Na2PdH4 (I4/mmm) | GW (G0W0 from HSE06) | theoretical widest band gap in the vicinity of the Fermi level 4.285 eV | theoretical electronic gap between occupied and empty levels 4.285 eV
CaMgF$_{4}$ (C2/c, No. 15) | DFT-PBEsol | theoretical widest band gap in the vicinity of the Fermi level 6.948 eV | theoretical electronic gap between occupied and empty levels 6.948 eV
α-trizinc divanadate | DSH | theoretical widest band gap in the vicinity of the Fermi level 5.873 eV | theoretical electronic gap between occupied and empty levels 5.873 eV [lab value: band gap 2.96 eV (powder, UV-vis absorption edge with integrating sphere)]
Cd$_{7}$S$_{4}$Se$_{3}$ (R3m, No. 160), neutral selenium-site vacancy (site 3 of 3), 42-atom supercell | DFT-HSE06 | theoretical widest band gap in the vicinity of the Fermi level 1.749 eV | theoretical electronic gap between occupied and empty levels 1.749 eV
W$_{2}$CrS$_{4}$Se$_{2}$ (P3m1, No. 156), neutral native chromium interstitial, 36-atom supercell | DD-r2SCANH (remark: doubtful: the moment doesn't fit the electron count, so bands are partly filled on this k-mesh) | theoretical widest band gap in the vicinity of the Fermi level 0.269 eV | theoretical electronic gap between occupied and empty levels 0.000 eV | total magnetic moment per cell 5.5 μB | maximum local spin moment 4.132 μB
Cs$_{2}$ZrBr$_{5}$I (I4mm, No. 107) | r2SCAN+D3(BJ)-ATM | theoretical widest band gap in the vicinity of the Fermi level 2.595 eV | theoretical electronic gap between occupied and empty levels 2.595 eV
HAlSO$_{5}$ (C2/c, No. 15) | r2SCANh | theoretical widest band gap in the vicinity of the Fermi level 7.625 eV | theoretical electronic gap between occupied and empty levels 7.625 eV
rhombohedral dibismuth triselenide | r2SCANh+SOC | theoretical widest band gap in the vicinity of the Fermi level 0.252 eV | theoretical electronic gap between occupied and empty levels 0.252 eV [lab value: band gap 0.3 eV (298 K)]
BaLaF$_{5}$ (C2/c, No. 15) | r2SCAN+rVV10 | theoretical widest band gap in the vicinity of the Fermi level 7.535 eV | theoretical electronic gap between occupied and empty levels 7.535 eV
YFBr$_{2}$, two-dimensional (2D) nanosheet | DFT-r2SCAN | theoretical widest band gap in the vicinity of the Fermi level 4.267 eV | theoretical electronic gap between occupied and empty levels 4.267 eV
Sn3Bi12S19Cl2 (Cm), close pair | MS0 | theoretical widest band gap in the vicinity of the Fermi level 0.746 eV | theoretical electronic gap between occupied and empty levels 0.000 eV
RbSn$_{2}$Cl$_{5}$ (Fmmm, No. 69) | DFT-HSE06 | theoretical widest band gap in the vicinity of the Fermi level 3.914 eV | theoretical electronic gap between occupied and empty levels 3.914 eV
Tl$_{2}$HgSnSe$_{4}$ (I$\bar{4}$2m, No. 121) | DFT-HSE06 | theoretical widest band gap in the vicinity of the Fermi level 1.305 eV | theoretical electronic gap between occupied and empty levels 1.305 eV [lab value: band gap 1.26 eV]
AlNbO$_{4}$ (aluminum orthoniobate) (F$\bar{4}$3m, No. 216) | DFT-HSE06 | theoretical widest band gap in the vicinity of the Fermi level 6.588 eV | theoretical electronic gap between occupied and empty levels 6.588 eV
alpha-Ga2O3 (R-3c), Se substituting for Ga, 1 in 16 | DFT-PBEsol (remark: doubtful) | theoretical widest band gap in the vicinity of the Fermi level 1.321 eV [lab value: undoped Ga2O3 (α, corundum, R-3c): band gap 5.1 eV]
SrPbCdO$_{2}$Cl$_{2}$ (Cm, No. 8) | DFT-r2SCAN | theoretical widest band gap in the vicinity of the Fermi level 3.340 eV | theoretical electronic gap between occupied and empty levels 3.340 eV